Computed values

formula & symmetry & functional & volume [Å³/atom] & observed \\
\hline
Zn3CdSSeTe2 & Pmm2, #25 & Stillinger-Weber (force field) & 26 & - \\
Cs8BaPbBr12 & R-3, #148 & PET-OMat-S (machine-learned potential) & 47 & - \\
LuCo3B2 & P6/mmm, #191 & DFT-PBEsol & 10 & volume = 10.77 Å³/atom (diffraction) \\
Sc2InN3 & Pmmm, #47 & DFT (LDA) & 11 & - \\
MgCd3S2Se2 & Cm & DFT-PBEsol & 26 & - \\
rock-salt SrSe & Fm-3m & DFT-PBEsol & 30 & volume = 30.23 Å³/atom (diffraction) \\
K2NaTaNb2O9 & Pm, #6 & DFT (r2SCAN) & 13 & - \\
delta-hafnium mononitride & - & DFT (LDA) & 11 & volume = 11.53 Å³/atom (diffraction) \\
vanadium(IV) oxide & Pnma, #62 & DFT-PBE & 16 & VO2 (P21/c): volume = 9.84 Å³/atom (diffraction) \\
Ca2TiMnO6 & P4/mmm, #123 & SevenNet-l3i5+D3(BJ) (machine-learned potential) & 11 & - \\
MgZnAl4O8 & F-43m, #216 & SevenNet-l3i5 (machine-learned potential) & 10 & - \\
B2AsSb & R3m, #160 & DFT (LDA) & 15 & - \\
scandium(III) oxide & Pbcn, #60 & DFT-PBE & 12 & Sc2O3 (Ia-3): volume = 11.89 Å³/atom (296 K, diffraction) \\
GaAl2N3 & Cmc21 & MACE-MPA-0 (machine-learned potential) & 11 & - \\
Fe2CoNi & P4/mmm, #123 & PET-OMat-S (machine-learned potential) & 11 & - \\
SiGe & P-3m1 & PET-OMAD-S (machine-learned potential) & 21 & - \\